Calculated properties

- GeZrO4 [Cmmm]: MACE-MPA-0 (machine-learned potential) V/N 11.5 Å^3/atom; vs experiment: GeZrO4 (I41/a): volume 10.41 Å³/atom (diffraction)
- Fe2CoPdNi4 [Pmmm]: DFT-PBEsol V/N 11.2 Å^3/atom